DFT results

Compound; Space group; System; Method; Remark; Result; experiment
monoclinic sodium manganese dioxide; -; -; PBE+U; not the ground state; largest on-site spin moment 3.798 μ_B; ordered moment = 2.92 μB (for Mn, neutron powder diffraction)
MoSnO4; Cmmm; -; r2SCAN; -; largest on-site spin moment 1.633 μ_B; -
Ca3RhCrO6; R-3c; -; PBE+U; -; largest on-site spin moment 2.960 μ_B; -
RbKMnF5; C2/m; -; r2SCAN; -; largest on-site spin moment 3.760 μ_B; -
H12CrP4Cl2I; C2/m; -; PBEsol; -; largest on-site spin moment 2.648 μ_B; -
Cr3FeO6; R3; biaxially strained by -2% in the (0001) plane; PBEsol; -; largest on-site spin moment 3.955 μ_B; -
NiAs2O6; P-31m; -; LDA+U; -; largest on-site spin moment 1.752 μ_B; ordered moment = 2.11 μB (for Ni, neutron powder diffraction)
Sr3CoTa2O9; C2; -; PBE+U; -; largest on-site spin moment 2.730 μ_B; -
Ni5ZnO8; F-43m; -; r2SCAN; -; largest on-site spin moment 1.760 μ_B; -
Bi2MnGeTe5; P3m1; -; LDA; -; largest on-site spin moment 4.016 μ_B; -
CrNbO4; Cmmm; spins alternating (001) planes; PBEsol+U; -; largest on-site spin moment 2.916 μ_B; -
NdGa3; Pm-3m; biaxially strained by -1.6% in the (001) plane; r2SCAN+rVV10; doubtful: differences from other cells or methods may come from unequal k-meshes, smearings or other settings; largest on-site spin moment 3.051 μ_B; -
Li4BiFe3O8; R-3m; -; PBE+U; -; largest on-site spin moment 4.250 μ_B; -
PbMnO2; R-3m; -; r2SCAN+rVV10; -; largest on-site spin moment 3.851 μ_B; -
PbCoF4; I4/mcm; -; r2SCAN; -; largest on-site spin moment 2.760 μ_B; -
Ca4Co4GeSi2; Cmcm; -; PBE; -; largest on-site spin moment 1.140 μ_B; -
CuMn2BiTe4; Cm; biaxially strained by +3% in the (010) plane; PBE; -; "largest on-site spin moment 4.168 μ_B; E_strain 9.463 meV/atom; avg. in-plane stress (+ = tension) 1.583 GPa"; -
CaV3Rh4O12; Im-3; -; PBE+U; -; largest on-site spin moment 1.930 μ_B; -
Mn2AsPS6; -; freestanding sheet, both in-plane lattice constants changed by +1.5%; LDA; -; largest on-site spin moment 3.666 μ_B; -
vanadium(II) chloride; C2/m; +2.25% biaxial strain in (001), no Poisson relaxation; optB88-vdW; -; largest on-site spin moment 2.564 μ_B; -
Cr2Ni3O8; Cmce; -; r2SCAN; -; largest on-site spin moment 1.590 μ_B; -
NiClI; -; freestanding sheet, both in-plane lattice constants changed by +1%; PBE+U; -; largest on-site spin moment 1.620 μ_B; -
Pb2FeSi2O7; P-421m; -; r2SCAN; -; largest on-site spin moment 3.600 μ_B; -
La2Mn2O3Se2; I4/mmm; -; r2SCAN; -; largest on-site spin moment 3.916 μ_B; ordered moment = 4.15 μB (for Mn, at 6 K, by neutron powder diffraction)